DFT results

B1 InP(110) slab / DFT-r2SCAN / work function Φ 4.56 eV [observed: InP (F-43m): work function 4.65 eV ((110) face)]
Cu$_{2}$YSr$_{2}$TlO$_{7}$ (P4/mmm) / DFT-r2SCAN / ΔH$_{f}$ -2.10 eV per atom